| Formula | Symmetry | Case | Theory | Remark | Result | experiment |
|---|---|---|---|---|---|---|
| MoIr2Zn | #65 | - | r²SCAN | - | theoretical band-gap energy 0.00 eV | - |
| AuSn | #62 | - | GGA-PBEsol | - | wavenumber of the lowest-lying optical phonon at the Brillouin zone centre (negative if imaginary) 42.76 cm⁻¹ | - |
| AgGaP2Se6 | #5 | - | r2SCAN+D3(BJ) | - | V/N 23.7 Å³/atom | AgGaP2Se6 (P-31c): volume 23.44 Å³/atom (diffraction) |
| CaCu2AgZn2 | P-3m1 | - | SevenNet-l3i5 (machine-learned potential) | - | formation energy from the elements -0.14 eV per atom | - |
| HfNbPd | #129 | - | GGA-PBEsol | - | electron-phonon resistivity at 300 K 22.6 μΩ-cm | - |
| AsSBr | P-1 | - | vdW-DF3-opt2 | doubtful: the cell is unstable against strain in DFT | G_H 9.16 GPa; E_VRH 24.33 GPa; Poisson's ratio (Hill) 0.329 | - |
| GaAl3N2P2 | P3m1 | - | MACE-MPA-0 (machine-learned potential) | - | V/N 15.6 Å³/atom | - |
| AlB3PNAs2 | #8 | - | PET-MAD-S 1.6 (machine-learned potential) | - | formation energy from the elements 0.00 eV per atom | - |
| γ-InSe | R3m | - | rev-vdW-DF2 | - | V/N 29.9 Å³/atom | - |
| Cs4SiGeS6 | #8 | - | r²SCAN | doubtful | orientationally averaged effective hole mass (harmonic average) 2.185 m₀ | - |
| Ni2PtCo | #123 | - | SOGGA | without LO-TO splitting | highest phonon wavenumber at q = 0 (without LO–TO splitting) 259 cm⁻¹ | - |
| B7NSb6 | #146 | - | GGA-PBEsol | - | bulk elastic modulus 120 GPa | - |
| MoBr6 | #148 | under an applied pressure of 4 GPa | LDA | - | wavenumber of the lowest-lying optical phonon at the Brillouin zone centre (negative if imaginary) 67.56 cm⁻¹ | - |
| Ca2ZnO3 | C2/m | - | r²SCAN | - | Ca-site bond length averaged over the 6 nearest neighbours 2.344 Å | - |
| SrCO3 | #160 | - | HSE | - | V/N 13.1 Å³/atom | SrCO3 (Pnma): volume 12.76 Å³/atom (diffraction) |
| TiNbRu3Ga | #38 | uniaxially strained by +3% along [001] | vdW-DF2 | - | theoretical band-gap energy 0.00 eV | - |
| Rb2ZnGeSe4 | #121 | -1% (100) biaxial strain | PET-MAD-S 1.6 (machine-learned potential) | - | V/N 28.0 Å³/atom | - |
| WC-type TaN | - | -0.75% (10-10) biaxial strain | PET-MAD-S 1.6 (machine-learned potential) | - | V/N 10.6 Å³/atom | unstrained TaN (P-6m2): volume 10.78 Å³/atom (diffraction) |
| AuCu2PSe4 | #121 | - | PBEsol+D4 | - | V/N 20.7 Å³/atom | - |
| VZr2 | #191 | - | SevenNet-0 (machine-learned potential) | - | V/N 19.8 Å³/atom | - |
| In4N2PAs | Pm | - | r²SCAN | - | wavenumber of the lowest-lying optical phonon at the Brillouin zone centre (negative if imaginary) 43.33 cm⁻¹ | - |
| Pt2Mo-type VNi2 | #71 | - | HSE | - | electronic density of states near the Fermi level (within about 0.2 eV) 0.584 states/eV per atom; mean Fermi velocity ⟨v_F⟩ 5.135 10⁵ m/s | - |
| BaSrPdAg | #38 | - | HSE | - | electronic density of states near the Fermi level (within about 0.2 eV) 0.431 states/eV per atom; mean Fermi velocity ⟨v_F⟩ 5.534 10⁵ m/s | - |
| alpha-AgGaO2 | R-3m | +1.5% shear strain between [11-20] and [0001] | HSE | - | mean nearest-neighbour (NN) spacing 2.022 Å; shortest Ga–neighbor distance in the first coordination shell 1.997 Å; maximum distance from Ga to its first-shell neighbors 1.998 Å | - |